First-principles data

Formula; Space group; System; Method; Mean atomic volume [Å³/atom]; measured
Bi2SiO5; Cmc21; -; r2SCAN; 14.0; -
Pt6CuGa; Fm-3m; -; r2SCAN; 14.7; -
CoNi15Cu4; Cmme; -; r2SCAN; 10.7; -
CsHf4Ti2Si10Te2; Pmm2; -; r²SCAN+rVV10; 18.4; -
Ti2BC; Cmcm; -; LDA; 10.1; -
EuTcO3; Pnma; -; HSE06; 12.3; -
Mn3Ni3Al2; R3m; -; r2SCAN; 12.4; -
Sc3V6C8; P31m; -; r2SCAN; 10.5; -
LiSrBeO(BO3); P31c; -; r2SCAN; 10.8; -
Cu3Ga3Al2(NH3)2Se9; C2; -; rev-vdW-DF2; 18.3; -
BaAg2SiTe4; I-42m; -; r²SCAN+rVV10; 31.5; -
Na16Lu8Bi8HTe32; C2/m; spin-unpolarized; r²SCAN+rVV10; 30.8; -
Pa2SnO6; P-1; -; r²SCAN+rVV10; 14.3; -
CuTcO4; I41/a; -; r²SCAN+U; 13.5; -
Cu2ZnSiTe3S; Cm; -; r2SCAN; 24.2; -
Ta2Sb3S4; P-3m1; -; r²SCAN+D4; 21.6; -
AuReN2; P42/mmc; -; r2SCAN; 15.5; -
Fe10Pt17Al3; P-1; -; r2SCAN; 14.3; -
PrPtSb; P63mc; -; r2SCAN; 24.8; -
Li9In2N5; P-1; -; r²SCANh; 10.1; -
WNi12Sn2Te2; I4mm; -; PBEsol; 13.4; -
Ta3WCo12; Im-3m; -; r2SCAN; 11.7; -
Y11Ni60C6; Im-3m; -; r2SCAN; 12.3; -
NbMoAs2S4; P21/c; -; r2SCAN; 20.8; -
Ca5Mo2Re6O32; P-1; -; r2SCAN; 18.4; -
SnS; Pnma; -; HSE06+D3; 23.1; volume = 24.31 Å³/atom (diffraction)
K2MgB4N4H20; I41/a; -; r2SCAN; 9.8; volume = 10.09 Å³/atom (298 K, diffraction)
Mg2RuIrSi2; P-4m2; -; r2SCAN; 16.5; -
SnV4O12; P-1; -; r2SCAN; 12.0; -
Bi2Sn2Se5; P21/m; -; r²SCAN+rVV10; 28.0; -
ordered Hg0.5Zn0.5GeO3; C2/c; -; r2SCAN; 12.7; -
ordered Sr0.5Ca0.5HfO3; P21/m; -; r²SCAN+rVV10; 13.1; -